According to PBE+D3(BJ), NbW3Se5Te3 (Cm) (+1% biaxial strain in the (100) plane) has a lattice parameter a of 26.52 Å, a unit-cell parameter b of 3.433 Å, a lattice parameter c of 5.946 Å, a mass density of 8.952 g/cc, a nearest-neighbor distance averaged over all atoms of 2.595 Å and a distance from tellurium to the closest atom in its first coordination shell of 2.716 Å.
According to r2SCAN, half-Heusler MnPtSn (F-43m) has an atomic volume of 20 Å^3/atom. In the lab, MnPtSn (F-43m) shows a volume of 20.47 Å³/atom (diffraction).
According to PBEsol, Rb2InGaSe4 (I-42m) has an atomic volume of 29 Å^3/atom.
According to PBEsol, PdNi3Pt2Si2 (Pm) (on the lattice of PdNi3Ge2Si2) has a nearest-neighbor distance averaged over all atoms of 2.338 Å and an average Pt-site bond length (first coordination sphere) of 2.605 Å.
At the PET-MAD-S 1.6 (machine-learned potential) level, Mg4STe3 (P-4m2) shows an elastic constant C44 of 19.68 GPa, a Voigt-Reuss-Hill Poisson ratio ν_VRH of 0.339, a v_L (polycrystal) of 4.094 km s⁻¹, an isotropic aggregate V_S of 2.021 km s⁻¹ and a Debye temperature Θ_D from the average sound velocity of 216.0 K.
According to HSE06, cesium silver bismuth bromide (Cs2AgBiBr6) (Fm-3m) (-2.4% biaxial strain in the (001) plane, other dimensions held) has a calculated lowest direct bandgap of 3.271 eV. As measured, Cs2AgBiBr6 (Fm-3m) has a smallest direct gap of 2.5 eV (film, optical absorption).
At the LDA level, B1 iron(II) oxide (+0.8% biaxial strain in the (111) plane) shows a net magnetic moment μ of 2.0 μB per atom.
According to PET-OMAD-S (machine-learned potential), Ge7C (C2/m) (remark: without LO-TO splitting) has a top zone-centre optical mode of 554 cm⁻¹.
According to PBE, MgHo4Co (F-43m) has a lattice parameter a of 13.47 Å.
According to PBEsol, B3AlIn2N6 (P31m) has a harmonic average of the effective mass of holes over crystal directions of 0.658 m₀.
According to PBE, CdHgZnTe3 (Imm2) has a harmonic average of the effective mass of holes over crystal directions of 0.092 m₀.
At the rev-vdW-DF2 level, potassium tetrachloropalladate (K2PdCl4) (P4/mmm) (-0.75% biaxial strain in the (001) plane) (remark: without LO-TO splitting) shows a top zone-centre optical mode of 324 cm⁻¹. Measurements on unstrained K2PdCl4 (P4/mmm) find a highest zone-centre phonon of 332 cm⁻¹ (powder, far-infrared spectrum).
According to LDA, alpha-tin monoxide (P4/nmm) (started as P4/nmm) has an elastic constant C33 of 44.08 GPa and an elastic constant C44 of 29.98 GPa.
According to WC, InLiSe (P4/mmm) has a DOS near E_F (about ±0.2 eV) of 0.340 states/eV per atom and a mean Fermi velocity ⟨v_F⟩ of 7.160 10⁵ m/s.
According to GW (G0W0@PBE), erniggliite (Tl2As2SnS6) has a calculated lowest direct bandgap of 1.759 eV. In experiments on Tl2As2SnS6 (P-3), the band gap is 1.68 eV (powder, diffuse reflectance).
According to PBE, HfZr2Ga (Fm-3m) has a wavenumber of the lowest-lying optical phonon at the Brillouin zone centre (negative if imaginary) of 109.2 cm⁻¹.
According to r2SCAN, Mg4CdS5 (R3m) has an atomic volume of 23 Å^3/atom.
At the PBE level, KNaHI (P4mm) shows a formation energy from the elements of -0.8 eV/atom.
At the HSE03 level, PbFe2SnO6 (R3) shows a calculated lowest direct bandgap of 2.137 eV and a largest atomic spin magnetic moment of 4.141 μ_B.
According to PBE, RuNbO4 (Cmmm) (remark: doubtful: it includes the strain energy of another functional's geometry) has a formation energy from the elements of -1.7 eV/atom.
According to PET-OMAD-S (machine-learned potential), GeInSb3Te7 (P3m1) (remark: doubtful: it includes the strain energy of another functional's geometry) has a formation energy from the elements of -0.1 eV/atom.
At the PBE level, Ga4As3P (P-43m) shows a bulk modulus B of 66 GPa.
According to PET-OMat-S (machine-learned potential), YGaP2 (P3m1) (remark: without LO-TO splitting) has a top zone-centre optical mode of 332 cm⁻¹.
According to PBE, PbSnSSe (Pmm2) (-2.25% biaxial strain in the (001) plane) has a ΔE vs. the undeformed cell of 8.581 meV atom⁻¹ and an average in-plane stress (tensile positive) of -2.112 GPa.
According to PBEsol, vacancy-ordered double perovskite cesium tellurium iodide has a calculated lowest direct bandgap of 1.526 eV.
According to PBE, SmCr2GaC (Cmcm) has a lattice parameter a of 3.710 Å, a unit-cell parameter b of 10.58 Å and a lattice parameter c of 7.644 Å.
According to r2SCAN, cubic tantalum carbide has a DOS near E_F (about ±0.2 eV) of 0.305 states/eV per atom and a mean Fermi velocity ⟨v_F⟩ of 9.980 10⁵ m/s.
According to MS2, alpha-germanium selenide (Pnma) (-4.5% uniaxial strain along [001], other dimensions held) has a calculated band gap of 0.3 eV. Measurements on unstrained GeSe (orthorhombic, Pnma) find a band gap of 1.16 eV.
According to r2SCAN, TiF2Cl2 (Cmmm) (+1% biaxial strain in the (010) plane, other dimensions held) (remark: doubtful) has a conduction-band effective mass of 1.55 m₀.
At the r2SCAN level, SnWO5 (Cc) (at 2 GPa) shows an atomic volume of 12 Å^3/atom.
According to bond-order (force field), zinc telluride (ZnTe) (F-43m) (+0.75% biaxial strain in the (001) plane) has a ΔE vs. the undeformed cell of 0.622 meV atom⁻¹ and an average in-plane stress (tensile positive) of 0.478 GPa.
At the PBEsol level, wurtzite AlN (P63mc) (+0.75% biaxial strain in the (0001) plane) shows a static ε_r of 9. In experiments on unstrained AlN (P63mc), the static permittivity is 8.8 (at 10 GHz).